With DFT-r2SCAN, we obtain for YCoSb$_2$ (yttrium cobalt antimonide) (P4/nmm, tetragonal) a cell volume per atom of 22 A^3/atom.

Calculations on CsBiH (cesium bismuth hydride) (P-1, triclinic) with DFT-PBEsol yield a cell volume per atom of 34 A^3/atom.

With DFT-PBEsol, we obtain for Zr$_8$Cu$_2$FeNi intermetallic (P422, tetragonal) a cell volume per atom of 18 A^3/atom.

With DFT-r2SCAN, we obtain for TiCoGa$_2$ intermetallic (Cmcm, orthorhombic) a cell volume per atom of 14 A^3/atom.

Calculations on L12 PuPd3 (Pm-3m) with MACE-MPA-0 (machine-learned potential) yield a cell volume per atom of 18 A^3/atom. Measurements on it find a volume of 16.94 Å³/atom (diffraction).

With SevenNet-l3i5 (machine-learned potential), we obtain for Mo$_2$Co$_3$RhCu$_2$ intermetallic (C222, orthorhombic) a cell volume per atom of 13 A^3/atom.

With DFT-r2SCAN, we obtain for Ca3Ag3As2Sb (P-62m) a cell volume per atom of 22 A^3/atom.

Calculations on BaVS$_3$ (barium vanadium sulfide) (Cmc2$_1$, orthorhombic) with CHGNet 0.3.0 (machine-learned potential) yield a cell volume per atom of 22 A^3/atom. Experimentally, BaVS3 (Cmc21) has a volume of 21.73 Å³/atom (diffraction).

With DFT-PBEsol, we obtain for Ba$_2$OsRhO$_6$ (barium osmium rhodium oxide) (R-3, rhombohedral) a cell volume per atom of 13 A^3/atom.

Calculations on La$_4$HfTi$_2$O$_{12}$ (lanthanum hafnium titanium oxide) (R-3, rhombohedral) with DFT-HSE06 yield a cell volume per atom of 13 A^3/atom.

Calculations on Sr2Sc2Ag2Te3Se3 (Amm2) with DFT-PBEsol yield a cell volume per atom of 26 A^3/atom.

With DFT-PBEsol, we obtain for antiperovskite Ba$_3$SnO (Pm-3m, cubic) a cell volume per atom of 32 A^3/atom. In experiments on it, the volume is 32.34 Å³/atom (diffraction).

With PET-OMat-S (machine-learned potential), we obtain for Pt$_2$NiIn$_4$ intermetallic (R-3m, rhombohedral) a cell volume per atom of 21 A^3/atom.

With DFT-PBEsol, we obtain for NiAl (P3m1) a cell volume per atom of 12 A^3/atom. In the lab, NiAl (Pm-3m) shows a volume of 11.96 Å³/atom (diffraction).

Calculations on SrCuGe (strontium copper germanide) (I4$_1$md, tetragonal) with DFT-r2SCAN yield a cell volume per atom of 23 A^3/atom.

Calculations on Hf2NiSi2 (C2/m) with DFT-PBEsol yield a cell volume per atom of 15 A^3/atom.

With DFT-r2SCAN, we obtain for CsF$_2$ (cesium fluoride) (I4/mmm, tetragonal) a cell volume per atom of 21 A^3/atom.

With DFT-PBEsol, we obtain for Po1 Te3 Y4 (Pm-3m, cubic) a cell volume per atom of 29 A^3/atom.

Calculations on LaNiAgSi$_2$ (lanthanum nickel silver silicide) (P4/nmm, tetragonal) with PET-OMat-S (machine-learned potential) yield a cell volume per atom of 18 A^3/atom.

With DFT-r2SCAN, we obtain for V$_2$FeGa intermetallic (Ama2, orthorhombic) a cell volume per atom of 12 A^3/atom.

With DFT-PBEsol, we obtain for Fr$_2$KI$_3$ (francium potassium iodide) (P-3m1, trigonal) a cell volume per atom of 53 A^3/atom.

Calculations on Fe$_8$Ga intermetallic (Immm, orthorhombic) with DFT-PBEsol yield a cell volume per atom of 11 A^3/atom.

Calculations on Cu1 Fe1 O3 S1 Sr2 (P4/nmm, tetragonal) with SevenNet-0 (machine-learned potential) yield a cell volume per atom of 15 A^3/atom.

With r2SCAN+SOC, we obtain for WAlO4 (Cmmm) a cell volume per atom of 10 A^3/atom. In the lab, WAlO4 (C2/m) shows a volume of 9.78 Å³/atom (diffraction).